In the lab, Fe (Im-3m) shows a mean surface energy of 2.1 J/m² (generally measured just below the melting point). At the EAM (force field) level, bcc Fe(111) (film thickness 8.1 Å) shows a surface energy σ of 2.00 J/m2.
At the r2SCAN meta-GGA level, neutral N at an interstitial site in YB6 in Pm-3m, No. 221 (28-atom supercell) shows a max. displacement of host atoms of 0.440 Å.
According to WC, ordered Al0.75In0.25N in Cm, No. 8 (remark: doubtful: it includes the strain energy of another functional's geometry) has an enthalpy of formation of -1.03 eV/atom.
At the DFT (PBEsol) level, the (010) surface of Zr2GaSb in Amm2 (7.7 Å film) shows a density of states within about 0.2 eV of the Fermi energy of 0.934 states/eV per atom.
At the PET-MAD-S 1.6 (machine-learned potential) level, Mg substituting for In in Sc2InN3 in P-3m1 (1 in 8) shows an energy of substitution of -1.73 eV.
According to DFT (PBEsol), Ca4SeO3 in Pm-3m, No. 221 has an average volume per atom of 17.1 Å3/atom.
In experiments on ZnTe (P63mc), the band gap is 2.3 eV (nanostructure, micro-photoluminescence of single nanowires at room temperature). At the PBE0@PBE level, the (10-10) surface of wurtzite ZnTe in P63mc (11.3 Å film) shows a calculated E_g (direct) of 3.092 eV.
At the DFT (PBEsol) level, As substituting for Se in zinc-blende CdSe in F-43m (1 in 16) shows an energy of substitution of 2.00 eV.
According to DFT (PBE), Cs2NaLiSiO4 in P1, No. 1 has an E_mix (ref. Cs2Li2SiO4 and Cs2Na2SiO4, both P-1) of 17.21 meV/atom.
According to PBE+D3, ilmenite-type MgSiO3(10-11) (film thickness 8.0 Å) has an ionization potential of 5.48 eV.
According to PBE+D3(BJ), a free-standing 2D crystal of δ-GaSe in P63mc, No. 186 (3-layer slab) has an average nearest-neighbor distance of 2.468 Å, a distance between the outermost atomic planes of 20.77 Å and a mean layer spacing of 7.969 Å.
At the LAK level, a neutral Co vacancy in B2 CoAl in Pm-3m (32-atom cell, Co-rich) (remark: doubtful: it includes the strain energy of another functional's geometry) shows a ΔE_f of 1.13 eV.
According to PBE+D3(BJ), a sheet of BiSb3SeTe5 in Cm (1 layer) has a calculated E_g (direct) of 0.974 eV.
At the DFT (PBE) level, W2CO(11-20) in P3m1, No. 156 (film thickness 7.3 Å) (remark: doubtful: the gap is so narrow that the bands may be crossed or inverted) shows a calculated energy gap of 0.08 eV.
At the PET-OMat-S (machine-learned potential) level, a neutral Ga-on-As antisite in Ga2Al2N3As in P3m1 (32-atom cell, from the pure elements) shows a ΔE_f of -0.57 eV.
According to DFT (PBE), a thin film exposing the (311) face of AuGe2 (≈8-Å-thick layer) (remark: doubtful) has a density of states within about 0.2 eV of the Fermi energy of 0.382 states/eV per atom.